crystal & symmetry & observed & theory & cell volume per atom [Å³/atom] \\
\hline
SrMgSn & Pnma & volume = 29.35 Å³/atom (diffraction) & DFT-r2SCAN & 29.6 \\